Computed values

At the DFT (r2SCAN) level, K$_{2}$Na$_{2}$OI$_{2}$ (I4/mmm) ([100]–[001] shear strain: +3.6%) shows a calculated band gap E$_{g}$ of 1.99 eV.

In the lab, Te (P3121) shows a band gap of 0.32 eV (298 K). According to LDA (VWN), tellurium (P4/mmm) has a calculated band gap E$_{g}$ of 0.00 eV.

At the WC level, In3GaN3As (P3m1) shows a calculated band gap E$_{g}$ of 0.00 eV.

According to HSE06@PBE, HfSn$_{3}$O$_{8}$ (Pmmm) (+4.5% (010) biaxial strain, out-of-plane dimension fixed) has a calculated band gap E$_{g}$ of 2.41 eV.

Experiment gives unstrained AgAlS2 (I-42d) a band gap of 3.13 eV (single crystal, room-temperature gap). According to PBE0@PBE, silver thioaluminate (P3m1) (-1% uniaxial deformation along [1$\bar{1}$00]) has a calculated band gap E$_{g}$ of 3.50 eV.

According to hybrid DFT (HSE06), lead zirconate titanate 50/50 (P4mm) (-3% (001) biaxial strain, out-of-plane dimension fixed) has a calculated band gap E$_{g}$ of 2.85 eV.

At the PBE+D3(BJ) level, Bi$_{2}$Sb$_{2}$S$_{3}$Se$_{3}$ (R3m) (+1% uniaxial deformation along [1$\bar{1}$00]) shows a calculated band gap E$_{g}$ of 0.30 eV.

According to PW91, Cu$_{2}$AsF (P$\bar{4}$m2) has a calculated band gap E$_{g}$ of 0.00 eV.

According to DFT (PBEsol), MoSnSi (P3212) has a calculated band gap E$_{g}$ of 0.16 eV.

At the PBE+D3(BJ) level, Cd$_{3}$SSe$_{2}$ (R3) (+1% equibiaxial strain in (0001)) shows a calculated band gap E$_{g}$ of 0.72 eV.

When ZrHg3 (Pm-3m) is measured, the band gap is 0 eV (a metal, no gap). According to DFT (PBE), ZrHg$_{3}$ (Pm$\bar{3}$m) has a calculated band gap E$_{g}$ of 0.00 eV.

Experimentally, GaAs0.75Sb0.25 (alloy, F-43m) has a band gap of 1.08 eV (film, 300 K, photoemission). According to DFT (r2SCAN), Ga$_{4}$As$_{3}$Sb (R3m) (-2.4% equibiaxial strain in (0001)) (remark: doubtful: the gap is so narrow that the bands may be crossed or inverted) has a calculated band gap E$_{g}$ of 0.03 eV.

At the GLLB-SC level, HfZrGe$_{2}$O$_{8}$ (Pmm2) shows a calculated band gap E$_{g}$ of 2.66 eV.

At the DFT (PBEsol) level, SbInP2 (Cm) shows a calculated band gap E$_{g}$ of 0.00 eV.

At the DFT (PBEsol) level, HfTi$_{3}$O$_{8}$ (P2) (+3% equibiaxial strain in (001)) shows a calculated band gap E$_{g}$ of 2.68 eV.

According to HSE06@PBE, NaLiNb$_{2}$O$_{6}$ (R32) has a calculated band gap E$_{g}$ of 4.18 eV.